First-principles data

As measured, ZnS (P63mc) has a volume of 19.81 Å³/atom (4-layer polytype, diffraction). r²SCAN predicts that 4H-zinc sulfide (P6$_{3}$mc, No. 186) has a volume of 19.6 Å³ per atom. HSE06@PBE gives Ga$_{7}$AlP$_{3}$As$_{5}$ (Cm, No. 8) (+3% uniaxial strain parallel to [001]) a calculated band gap of 1.29 eV. r2SCAN+rVV10 predicts that Y2FeAlO6 (Fm-3m) (at 20 GPa) has a calculated band gap of 0.00 eV. r²SCAN gives CdHgSe2 (P-4m2) (+1% biaxial strain in the (001) plane, other dimensions held) an energy relative to the unstrained cell of 1.812 meV/atom and a mean in-plane stress, positive in tension of 1.026 GPa. In the lab, Cu (Fm-3m) shows a volume of 11.60 Å³/atom (diffraction). GGA-PBE predicts that fcc copper has a volume of 11.8 Å³ per atom. PET-OMat-S (machine-learned potential) gives a free-standing 2D crystal of ordered GeTe$_{0.75}$S$_{0.25}$ (strained +0.8% along both in-plane axes) an energy relative to the unstrained cell of 0.787 meV/atom and a mean in-plane stress, positive in tension of 0.333 N/m. In experiments on GaP (F-43m), the density is 4.13 g/cm³ (theoretical density). In experiments on GaP (P63mc), a = 3.839, c = 6.34 Å (nanostructure, powder X-ray diffraction). GGA-PBE predicts that wurtzite gallium phosphide (P6$_{3}$mc, No. 186) has a density of 4.004 g/cm³, a mean distance to the nearest neighbour of 2.382 Å, a lattice constant a of 3.883 Å, a lattice constant c of 6.398 Å and a mean distance from the P site to its 4 nearest neighbours of 2.385 Å. PBE+D3(BJ) predicts that ordered Rb$_{0.5}$K$_{0.5}$Cl (P4/mmm, No. 123) has a volume of 33.4 Å³ per atom. LDA gives Sr$_{3}$ZrHfTiO$_{9}$ (Amm2, No. 38) (biaxial ε$_{∥}$ = +1.5%, (100) plane) a volume of 13.2 Å³ per atom. As measured, unstrained TiO2 (phase not stated) has a density of 4.28 g/cm³ (300 K). GGA-PBEsol gives titanium dioxide (P3$_{1}$21, No. 152) (biaxial ε$_{∥}$ = +3.6%, (0001) plane) a lattice constant a of 5.918 Å, a lattice constant c of 5.967 Å, a density of 2.199 g/cm³, a mean distance to the nearest neighbour of 1.818 Å, a shortest distance from Ti to its first shell of neighbours of 1.818 Å and a longest distance from Ti to its first shell of neighbours of 1.818 Å. PET-OMat-S (machine-learned potential) gives TaRuIrCo (Pmmm, No. 47) a volume of 14.0 Å³ per atom. GGA-PBEsol gives CuZnAs (F$\bar{4}$3m, No. 216) (biaxial ε$_{∥}$ = -2%, (001) plane) a density of 6.949 g/cm³, a mean distance to the nearest neighbour of 2.512 Å, a shortest distance from As to its first shell of neighbours of 2.512 Å, a longest distance from As to its first shell of neighbours of 2.512 Å and a strain normal to the (001) plane of 3.222 %. LDA predicts that zinkosite (zinc sulfate) ((100) plane strained biaxially by -3%, remaining dimensions unchanged) has a calculated band gap of 3.83 eV. PET-OMAD-S (machine-learned potential) gives ordered ZnSe$_{0.4}$Te$_{0.6}$ (C2/m, No. 12) a lowest optical phonon at the zone centre (negative if imaginary) of -57.87 cm⁻¹. In the lab, HfN (Fm-3m) shows a density of 13.8 g/cm³ (NaCl type, X-ray density) and a = 4.51 Å (cubic, combustion-synthesized powder). GGA-PBE gives rock-salt hafnium nitride (Fm$\bar{3}$m, No. 225) a density of 13.64 g/cm³, a mean distance to the nearest neighbour of 2.271 Å, a lattice constant a of 4.542 Å and a shortest distance from Hf to another atom of 2.271 Å. PBE0 gives ordered Si$_{0.5}$Ge$_{2.5}$N$_{4}$ (I$\bar{4}$, No. 82) a calculated band gap of 4.39 eV. GGA-PBE gives AlInO3 (R-3c) (+2% biaxial strain in the (0001) plane) a lattice constant a of 5.335 Å, a lattice constant c of 12.87 Å, a density of 5.960 g/cm³, a mean distance to the nearest neighbour of 1.988 Å, a shortest distance from Al to its first shell of neighbours of 1.956 Å and a longest distance from Al to its first shell of neighbours of 1.956 Å. PET-MAD-S 1.6 (machine-learned potential) predicts that BaAu$_{4}$Bi$_{2}$ (R$\bar{3}$m, No. 166) (biaxial ε$_{∥}$ = -1%, (0001) plane) has a volume of 26.1 Å³ per atom. When unstrained HfO2 (phase not stated) is measured, the band gap is 5.65 eV (300 K). HSE06@PBE gives tetragonal hafnium oxide (biaxial ε$_{∥}$ = -0.5%, (001) plane) a calculated band gap of 6.46 eV. GGA-PBEsol predicts that CuSn$_{4}$ (Ccce, No. 68) has a volume of 23.3 Å³ per atom. Experimentally, InAs (F-43m) has a volume of 27.79 Å³/atom (diffraction). r2SCAN+D3(BJ) gives cubic indium arsenide (F$\bar{4}$3m, No. 216) a volume of 28.1 Å³ per atom. GGA-PBE predicts that ordered PtGe$_{0.125}$Si$_{0.875}$ (Cm, No. 8) has a lattice constant a of 12.07 Å, a lattice constant b of 7.291 Å, a lattice constant c of 5.677 Å, a density of 12.17 g/cm³, a mean distance to the nearest neighbour of 2.448 Å and a β of the conventional cell of 90.11 °. LDA gives ordered Mg$_{0.75}$Zn$_{0.25}$O (P4/mmm, No. 123) (-1.5% uniaxial strain parallel to [001]) a static permittivity of 11.8. GGA-PBE predicts that TiGeO$_{4}$ (Cmmm, No. 65) (biaxial ε$_{∥}$ = -0.8%, (001) plane) (remark: without LO-TO splitting) has a top optical phonon of 786 cm⁻¹.